Calculated properties

With DFT (PBEsol), we obtain for TiWN2 in P-6m2, #187 (remark: without LO-TO splitting) a maximum zone-center phonon frequency (no LO-TO splitting) of 627 cm^-1.
With DFT (PBEsol), we obtain for AgAlTe2 in I-42d (remark: without LO-TO splitting) a maximum zone-center phonon frequency (no LO-TO splitting) of 312 cm^-1.
With DFT (PBEsol), we obtain for CaGe2 in P-3m1 (remark: without LO-TO splitting) a maximum zone-center phonon frequency (no LO-TO splitting) of 228 cm^-1.
Calculations on SnSi3 in P-4m2, #115 with DFT (PBEsol) (remark: without LO-TO splitting) yield a maximum zone-center phonon frequency (no LO-TO splitting) of 453 cm^-1.
With PET-OMAD-S (machine-learned potential), we obtain for chalcopyrite ZnSnAs2 in I-42d (remark: without LO-TO splitting) a maximum zone-center phonon frequency (no LO-TO splitting) of 240 cm^-1.
With PET-OMAD-S (machine-learned potential), we obtain for Cr3Si in Pm-3n, #223 (remark: without LO-TO splitting) a maximum zone-center phonon frequency (no LO-TO splitting) of 419 cm^-1.
Calculations on cubic Mg2Sn ((001) plane strained biaxially by +2%) with DFT (PBEsol) (remark: without LO-TO splitting) yield a maximum zone-center phonon frequency (no LO-TO splitting) of 223 cm^-1. When unstrained Mg2Sn (antifluorite, Fm-3m) is measured, the highest zone-centre phonon is 221 cm⁻¹ (ceramic, 300 K, Raman spectroscopy).
With PET-OMAD-S+D3(BJ) (machine-learned potential), we obtain for BAl2AsSb2 in I-4m2, #119 (remark: without LO-TO splitting) a maximum zone-center phonon frequency (no LO-TO splitting) of 519 cm^-1.